r2SCAN gives BaCu<sub>2</sub>GeSe<sub>2</sub>S<sub>2</sub> (P3<sub>1</sub>21, #152) (elements: metals) an E<sub>form</sub> of the lowest-energy stoichiometric antisite pair of 1.81 eV.

r2SCAN gives Fe<sub>4</sub>AlB<sub>6</sub> (Cmmm, #65) (element: Al) a work function of the most stable termination of the lowest-energy surface of 4.77 eV and an aluminum share of the lowest-energy facet viewed down the surface normal of 11 %.

r2SCAN+U gives HfVO<sub>5</sub> (P2/c, #13) (remark: the magnetic order is undecided) a net magnetization of 0.00 μ_B/atom.

r2SCAN+rVV10 predicts that Lu<sub>2</sub>SeS<sub>2</sub> (Pbcn, #60) has a formation enthalpy of -2.19 eV per atom.

HSE06 predicts that V2O5 (P4/n) has an average volume per atom of 14.0 Å³/atom. Experiment gives V2O5 (Pmmn) a volume of 12.80 Å³/atom (292 K, diffraction).

r2SCAN+rVV10 predicts that GaC<sub>2</sub>H<sub>6</sub>TeI (P1, #1) has a net magnetization of 0.00 μ_B/atom.

r2SCAN gives Sc<sub>3</sub>HfSn<sub>8</sub> (C222, #21) a theoretical density of 7.55 g cm⁻³, a ΔE vs. competing phases of 43 meV per atom, a cohesive energy per atom of 4.09 eV per atom and a N(E<sub>F</sub>) of 0.53 per eV per atom.

r2SCANh predicts that Ag15Al16RhSe24S8 (P1) has an average volume per atom of 23.5 Å³/atom.

r2SCAN gives La<sub>3</sub>Ni (Cmcm, #63) an average volume per atom of 30.3 Å³/atom.

r2SCAN predicts that the (10-12) Mn<sub>2</sub>Ni<sub>3</sub>Ga surface (P6<sub>3</sub>/mmc, #194) has a surface energy γ of 1.90 J m⁻².

r2SCAN gives the (131) surface of Ni5Si (Cmmm) an E<sub>vac</sub> − E<sub>F</sub> of 5.00 eV.

r2SCAN gives Ti<sub>2</sub>W (I4/mmm, #139) an average volume per atom of 16.6 Å³/atom.

r2SCANh gives Ca<sub>24</sub>IrSb<sub>7</sub>(BO<sub>3</sub>)<sub>8</sub> (P-3m1, #164) an average volume per atom of 17.9 Å³/atom.

r2SCAN+rVV10 gives LiScS<sub>2</sub> (Pmmn, #59) a net magnetization of 0.00 μ_B/atom.

r2SCAN+rVV10 gives KTi₇C₂₆S₁₄ (#143) an average volume per atom of 16.1 Å³/atom.

r2SCAN predicts that Ag<sub>12</sub>Re<sub>4</sub>O<sub>16</sub>Te<sub>3</sub>Se (R3, #146) has a theoretical density of 6.21 g cm⁻³, a ΔE vs. competing phases of 47 meV per atom and a cohesive energy per atom of 4.22 eV per atom.

r2SCAN+rVV10 gives CoTa<sub>2</sub>F<sub>12</sub>·2H<sub>2</sub>O (P-1, #2) an average volume per atom of 11.4 Å³/atom.

r2SCAN gives Ti<sub>5</sub>HgPbB<sub>8</sub> (P3m1, #156) (remark: the magnetic order is undecided) a maximum local magnetic moment of 0.41 μ_B, a magnetization of 0.07 T, an unsigned degree of spin polarisation at E<sub>F</sub> of 31 % and a magnetic energy difference ΔE = E<sub>other</sub> − E<sub>FM</sub> (lowest-energy other order) of -0.2 meV per magnetic atom.

r2SCAN+rVV10 predicts that Ba<sub>4</sub>Zn<sub>5</sub>As<sub>4</sub>O<sub>3</sub> (C222<sub>1</sub>, #20) has a formation enthalpy of -1.45 eV per atom.

r2SCAN+rVV10, against HSE06's band edges gives Si<sub>P</sub> in RbPSeS<sub>2</sub> (Immm, #71) a min(E<sub>T</sub> − E<sub>V</sub>, E<sub>C</sub> − E<sub>T</sub>) for the deepest defect level of 1.01 eV and a depth of the impurity acceptor level above the top of the valence band of 1.01 eV.

r2SCAN predicts that RuIr (P4/nmm, #129) has a net magnetization of 0.00 μ_B/atom.

r2SCAN predicts that ReRh (Pnma, #62) has a phonon-limited resistivity at 300 K along the most conductive direction (r2SCAN) of 13.97 uOhm cm, a resistivity ratio of the least conductive to the most conductive direction at the r2SCAN level of 1.32, a phonon-limited resistivity at 77 K from the Ziman formula (r2SCAN) of 2.04 uOhm cm, a temperature coefficient of the phonon-limited resistivity at 300 K in r2SCAN of 0.370 % per K, a Drude relaxation time at 300 K (r2SCAN) of 11.6 fs and a plasma energy ħω_p (r2SCAN) of 5.24 eV.

r2SCAN gives Co<sub>9</sub>Ge<sub>2</sub>Si (Immm, #71) a maximum local magnetic moment of 1.99 μ_B, a magnetization of 1.19 T, an unsigned degree of spin polarisation at E<sub>F</sub> of 29 % and a magnetic energy difference ΔE = E<sub>other</sub> − E<sub>FM</sub> (lowest-energy other order) of 121 meV per magnetic atom.

r2SCAN gives ZnTa27WSi8N40 (R3m) (remark: with most of the surface rearranged) an equilibrium crystal shape (ECS) flatness of 16.55, a dominant facet family's share of the equilibrium crystal shape (ECS) area of 90 % and a sphericity (Wulff construction) of 0.33.